First-principles data

crystal, space group, system, method, remark, result, experiment
Cd4ZnS4Se, Imm2, "(010) surface, 4.1 Å film", DFT-PBEsol, -, CBM depth below vacuum 3.79 eV, -
Zn2AgY3(101), P4/mmm, 6.7-Å-thick slab, DFT-PBEsol, -, DOS within ~0.2 eV of EF 1.204 states/eV per atom, -
BiSrO3, R-3, -, MACE-MPA-0 (machine-learned potential), -, Voigt–Reuss–Hill shear modulus 39.31 GPa; polycrystalline Young's modulus (Hill) 104.5 GPa; c11 185.4 GPa; c12 93.93 GPa; c13 64.03 GPa; c33 129.8 GPa, -
Al8Rh2Fe, -, "(001) film, thickness ≈ 11 Å, indices referred to the ordered cell", HISS, not the ground state, calculated band-gap energy 0.00 eV, -
NbKO3, Fd-3m, "Zr-for-Nb substitution, 1-in-8 replacement", BEEF-vdW, doubtful: it includes the strain energy of another functional's geometry, ΔE_sub 0.50 eV, -
K2CN2, C2/m, "Ba-for-K substitution, 1-in-14 replacement", mBEEF, doubtful: it includes the strain energy of another functional's geometry, ΔE_sub 1.20 eV, -
Ag5Pt4, I4/mmm, -, r²SCAN+SOC, -, DOS within ~0.4 eV of EF 0.602 states/eV per atom, -
In3Al2P5, C2/m, "(110) surface, 14.1 Å film", hybrid DFT (HSE06), -, calculated band-gap energy 0.00 eV, "In3Al2P5 (alloy, P63mc): band gap 2.23 eV (nanostructure, 300 K, photoluminescence)"